{"formula": "GaAl5P6", "sg": "Pmm2", "xc": "PBEsol", "transverse acoustic velocity vT in polycrystalline form [km s⁻¹]": 4.212, "Debye temperature (elastic) [K]": 510.6}
{"formula": "ordered Ga0.5Al0.5As0.75Sb0.25", "sg": "C2, no. 5", "case": "under biaxial strain of -3% in the (001) plane, other dimensions fixed", "xc": "PBEsol", "energy relative to the unstrained structure [meV atom⁻¹]": 22.60, "mean in-plane normal stress in the tension-positive convention [GPa]": -5.312}
{"formula": "AgAu2Sb2Sn", "sg": "P-4m2, no. 115", "xc": "BEEF-vdW", "D(E) averaged from about 0.2 eV below to about 0.2 eV above EF [states/eV per atom]": 0.331}
{"formula": "ScInN2", "sg": "R-3m", "case": "at 9 GPa", "xc": "revTPSS", "mean atomic volume [A^3/atom]": 11.6}
{"formula": "Pb3STe2", "sg": "C2/m, no. 12", "xc": "B1WC", "calculated band gap [eV]": 1.08}
{"formula": "Sr2PdPt", "sg": "R3m", "case": "on the lattice of Sr2PdCu", "xc": "r2SCAN+D3(BJ)", "D(E) averaged from about 0.2 eV below to about 0.2 eV above EF [states/eV per atom]": 0.582, "Fermi-surface average of vF [10⁵ m/s]": 2.793}
{"formula": "Ga2MgSrZn", "sg": "I-4m2, no. 119", "case": "(110) in-plane biaxial strain of +0.75%", "xc": "mBEEF", "mean atomic volume [A^3/atom]": 22.1}
{"formula": "In2N3Sc", "sg": "P3m1, no. 156", "case": "(0001) in-plane biaxial strain of +2%", "xc": "PBEsol", "energy relative to the unstrained structure [meV atom⁻¹]": 9.787, "mean in-plane normal stress in the tension-positive convention [GPa]": 5.156}
{"formula": "ordered Mg0.5Cd0.25Zn0.25O", "sg": "P-4m2, no. 115", "case": "under 6 GPa pressure", "xc": "vdW-DF3-opt2", "mean atomic volume [A^3/atom]": 12.4}
{"formula": "Sr2RuAlO6", "sg": "Fm-3m", "case": "+0.5% biaxial strain in the (001) plane", "xc": "PBEsol+DMFT", "remark": "not the ground state", "largest persistent d-electron local moment in the paramagnet [Bohr magnetons]": 2.293, "max. d-shell μ_inst [Bohr magnetons]": 2.617}
{"formula": "CuHfZr", "sg": "P4/mmm, no. 123", "xc": "HSE06", "remark": "doubtful: the average over energy may be far from the value at the Fermi level itself, and can even change the other way", "D(E) averaged from about 0.2 eV below to about 0.2 eV above EF [states/eV per atom]": 0.419}
{"formula": "Al2GaN3", "sg": "P-3m1, no. 164", "case": "under 8 GPa pressure", "xc": "LDA", "calculated direct band gap [eV]": 4.105, "lab value": "Al2GaN3 (alloy, P63mc): band gap 4.87 eV (film, optical transmittance and reflectance)"}
{"formula": "rock-salt PbSe", "sg": "Fm-3m, no. 225", "case": "-1.2% [111] uniaxial strain", "xc": "PET-OMAD-S (machine-learned potential)", "lowest zone-centre optic mode frequency (negative when imaginary) [1/cm]": 48.86}
{"formula": "chalcopyrite As2MgSi", "sg": "I-42d, no. 122", "case": "strained +5.4% in shear between [001] and [100]", "xc": "r2SCAN", "average nearest-neighbor distance [angstrom]": 2.413, "shortest center-to-vertex distance in the As coordination polyhedron [angstrom]": 2.341, "first-shell As bond distance (max.) [angstrom]": 2.636}
{"formula": "GeO8Zr3", "sg": "P-43m, no. 215", "xc": "rigid-ion Morse (force field)", "mean atomic volume [A^3/atom]": 11.0, "lab value": "GeO8Zr3 (I-42m): volume 10.91 Å³/atom (diffraction)"}
{"formula": "PdRh2", "sg": "I4/mmm, no. 139", "xc": "LDA", "(ρλ)_ab [10⁻¹⁶ Ω m²]": 3.594, "c-axis resistivity–mean free path product [10⁻¹⁶ Ω m²]": 4.575}
{"formula": "ordered InAs0.2Sb0.8", "sg": "R3m, no. 160", "xc": "PBEsol", "lowest zone-centre optic mode frequency (negative when imaginary) [1/cm]": 24.93}
{"formula": "CuMg6Pd2", "sg": "P-3m1, no. 164", "xc": "r2SCAN+SOC", "D(E) averaged from about 0.2 eV below to about 0.2 eV above EF [states/eV per atom]": 0.345}
{"formula": "S3SnTeV", "sg": "P3m1, no. 156", "xc": "rVV10", "remark": "doubtful: it relaxed to a cell whose proportions differ from the given one's by over 8%", "calculated band gap [eV]": 0.00}
{"formula": "F6MgSn", "sg": "Fm-3m, no. 225", "case": "under 16 GPa pressure", "xc": "LDA", "calculated band gap [eV]": 5.83}
{"formula": "ordered ZrTaSi0.25Ge0.75", "sg": "I4mm, no. 107", "xc": "PBEsol", "calculated band gap [eV]": 0.00}
{"formula": "C2Hf3N", "sg": "I4/mmm, no. 139", "xc": "r2SCAN", "density ρ [g cm⁻³]": 13.09, "average nearest-neighbor distance [angstrom]": 2.285, "lattice parameter along the a axis [angstrom]": 3.247, "lattice parameter c [angstrom]": 13.79, "⟨d⟩ from the Hf site to its 6 NNs [angstrom]": 2.297}
{"formula": "AlB3GaN5", "sg": "R3m, no. 160", "case": "under biaxial strain of +1.5% in the (0001) plane, other dimensions fixed", "xc": "HSEsol", "calculated band gap [eV]": 3.80}
{"formula": "AuBiOSe", "sg": "Cmme, no. 67", "xc": "r2SCAN", "mean atomic volume [A^3/atom]": 19.6}
{"formula": "BiCu2LiS4", "sg": "I-42m, no. 121", "case": "under biaxial strain of +1.5% in the (001) plane, other dimensions fixed", "xc": "r2SCAN+SOC", "D(E) averaged from about 0.2 eV below to about 0.2 eV above EF [states/eV per atom]": 0.439, "energy relative to the unstrained structure [meV atom⁻¹]": 2.957, "mean in-plane normal stress in the tension-positive convention [GPa]": 1.567}
{"formula": "ordered Cd0.25Hg0.25Zn0.5Te0.5Se0.5", "sg": "P2, no. 3", "xc": "PBEsol", "G_VRH [GPa]": 18.80, "Young's modulus E in the Hill approximation [GPa]": 50.20, "maximum zone-centre phonon frequency ω_max of the modelled cell [1/cm]": 193.4, "energy relative to the composition-weighted average of CdHgZn2Se4 and CdHgZn2Te4 in their P-42m forms [meV atom⁻¹]": 16.01, "νH": 0.335, "longitudinal sound speed in the polycrystalline material [km s⁻¹]": 3.456}
{"formula": "F6FeSc", "sg": "R-3, no. 148", "xc": "HSE06", "remark": "doubtful", "calculated band gap [eV]": 5.35}
{"formula": "InTa3", "sg": "Cmmm, no. 65", "xc": "HSE06", "D(E) averaged from about 0.2 eV below to about 0.2 eV above EF [states/eV per atom]": 0.655, "Fermi-surface average of vF [10⁵ m/s]": 4.887}
{"formula": "ordered ZnSnSb0.5P1.5", "sg": "C2, no. 5", "xc": "HSE06", "direction-averaged hole mass mh (harmonic mean) [m₀]": 0.164, "energy relative to the composition-weighted average of ZnSnP2 and ZnSnSb2 in their I-42d forms [meV atom⁻¹]": 33.52}
{"formula": "AgAl4Si", "sg": "R-3m, no. 166", "xc": "PBEsol", "D(E) averaged from about 0.2 eV below to about 0.2 eV above EF [states/eV per atom]": 0.287, "G_VRH [GPa]": 34.06, "Young's modulus E in the Hill approximation [GPa]": 90.14, "elastic stiffness coefficient c11 [GPa]": 137.4, "elastic stiffness coefficient c12 [GPa]": 70.27, "elastic stiffness coefficient c13 [GPa]": 53.34}
{"formula": "IrSiTa", "sg": "F-43m, no. 216", "case": "(001) in-plane biaxial strain of -2.25%", "xc": "DD-r2SCANH", "calculated direct band gap [eV]": 1.779}
{"formula": "ordered Cs0.25Rb0.25Na0.5Br0.25Cl0.75", "sg": "Cm, no. 8", "xc": "PBEsol", "low-frequency dielectric constant": 6.1}